We ran r2SCAN meta-GGA on RuBa2F8 (C2/m, no. 12) and found that its volume is 18.0 Å³/atom.

When Sc4ZnSe3 (Cmmm, no. 65) is calculated with r2SCAN meta-GGA, the volume is 20.4 Å³/atom.

We ran r2SCAN+rVV10 on Yb3LaS6 (P21/m, no. 11) and found that its volume is 23.0 Å³/atom.

We ran r2SCAN meta-GGA on Ga2Cu2Ca (I4/mmm, no. 139) and found that its volume is 17.5 Å³/atom.

We ran r2SCAN meta-GGA on Pd3RuY4 (P4/mmm, no. 123) and found that its volume is 20.9 Å³/atom.

We ran r2SCAN meta-GGA on PtNiCo2 (P4/mmm, no. 123) and found that its volume is 12.0 Å³/atom.

We ran r2SCAN meta-GGA on Al6NbTi (P4/mmm, no. 123) and found that its volume is 15.7 Å³/atom.

We ran r2SCAN meta-GGA on Cd2CaTl3F9 (P-3m1, no. 164) and found that its volume is 17.3 Å³/atom.

When C9H14N4NiS4 (P-1, no. 2) is calculated with r2SCAN+rVV10, the volume is 10.4 Å³/atom.

We ran r2SCAN+rVV10 on ScUBr6 (C2/m) and found that its volume is 32.6 Å³/atom.

We ran r2SCAN+rVV10 on Zr2LiK3Te6 (C2/m, no. 12) and found that its volume is 32.2 Å³/atom.

When In2Sr4Ba (R-3m, no. 166) is calculated with r2SCAN meta-GGA, the volume is 41.7 Å³/atom.

When In2PdTi (Cmcm, no. 63) is calculated with r2SCAN meta-GGA, the volume is 19.6 Å³/atom.

When IrCo5 (Cmmm, no. 65) is calculated with r2SCAN meta-GGA, the volume is 11.6 Å³/atom.

When Zr4CP2N (P-3m1, no. 164) is calculated with r2SCAN meta-GGA, the volume is 15.5 Å³/atom.

When Tm3FeSi3 (C2/m) is calculated with r2SCAN meta-GGA, the volume is 19.0 Å³/atom.

When Sn2La3O (Pnma, no. 62) is calculated with r2SCAN meta-GGA, the volume is 30.9 Å³/atom.

We ran r2SCAN+rVV10 on GaBa2SbO (P21/m, no. 11) and found that its volume is 29.9 Å³/atom.

We ran r2SCAN+rVV10 on CdH10C8O12 (P-1, no. 2) and found that its volume is 9.4 Å³/atom. In experiments on it, the volume is 9.99 Å³/atom (291 K, diffraction).

When RuCoAcO6 (P312, no. 149) is calculated with r2SCAN+U, the volume is 13.1 Å³/atom.

When Cu6ScSi2 (P4/mmm, no. 123) is calculated with r2SCAN meta-GGA, the volume is 13.2 Å³/atom.

We ran r2SCAN meta-GGA on CdLi3Si (Cmcm, no. 63) and found that its volume is 15.8 Å³/atom.

When In2FePbO6 (R3, no. 146) is calculated with r2SCAN+U, the volume is 12.8 Å³/atom.

We ran r2SCAN meta-GGA on Sc3Au4Zn2In2 (P-3m1) and found that its volume is 19.9 Å³/atom.